First-principles data

According to DFT-r2SCAN, LaIr4Pb (space group F-43m, No. 216) has a mean atomic volume of 19 Å³ per atom.
At the r²SCAN+rVV10 level, MnSb2Se4 (space group P-3m1, No. 164) shows a ΔEf of -0.4 eV atom⁻¹.
According to DFT-r2SCAN, Na3Au2O4F (space group C2/m) has a mean atomic volume of 13 Å³ per atom.
At the DFT-HSE06 level, As2TeSe2 (space group C2/m) shows a theoretical band gap Eg of 0.8 eV. Experiment gives As2TeSe2 (amorphous) an optical gap of 1.01 eV (optical absorption edge).
According to r²SCAN+rVV10, orthorhombic CsPbBr3 (space group Pnma) has a B0 of 19 GPa. When CsPbBr3 (Pnma) is measured, the bulk modulus is 17.5 GPa (orthorhombic perovskite, 300 K, high-pressure synchrotron powder XRD).
At the DFT-r2SCAN level, Lu2YPt2 (space group P4/mbm) shows a mean atomic volume of 23 Å³ per atom.
At the DFT-r2SCAN level, K2LiNbF6 (space group I4/mmm, No. 139) shows a highest magnetic moment on any atom of 0.98 Bohr magnetons, a magnetization of 0.00 T and an energy change from FM to the most stable non-FM ordering of -1 meV per magnetic atom.
At the r²SCAN+rVV10 level, Rb2HgPdCl6 (space group I4/mmm, No. 139) shows a net magnetization of 0.0 Bohr magnetons per atom.
At the r²SCAN+U+rVV10 level, dittmarite-type KMnPO4·H2O shows a highest magnetic moment on any atom of 4.21 Bohr magnetons, a magnetization of 0.00 T and an energy change from FM to the most stable non-FM ordering of -10 meV per magnetic atom.
At the DFT-HSE06 level, Mg3ZnSe4 (space group P-43m, No. 215) shows a theoretical smallest valence-to-conduction band separation at the same k-point of 3.25 eV.
According to DFT-PBE, Sc3Ti(BO3)4 (space group R32, No. 155) has a theoretical band gap Eg of 0.1 eV.
According to r²SCAN+rVV10, BaAgCuTe2 (space group P3m1, No. 156) has a ΔEf of -0.8 eV atom⁻¹.
According to DFT-r2SCAN, La2Ti3Si2O13 (space group P1, No. 1) has a ΔEf of -3.3 eV atom⁻¹.
At the DFT-PBE level, ScTi2B2O (space group Cmmm, No. 65) shows a ΔEf of -1.5 eV atom⁻¹.
According to r²SCAN+rVV10, Bi2Fe4O9 (space group Pbam) has a ΔEf of -1.6 eV atom⁻¹.
According to PET-OMat, by classical dynamics, Ba4Mn2Nb2O11 (space group I4/mmm, No. 139) (element: O, temperature: 1200, vacancies: 0) (remark: an upper limit) has a log₁₀ Dtr of O in the defect-free crystal at 1200 K (uMLIP-MD, value or upper bound) of -6.90 cm²/s and a log₁₀ σ_ion of O (value or upper limit, 1200 K, perfect crystal, uMLIP-MD) of -1.64 S/cm.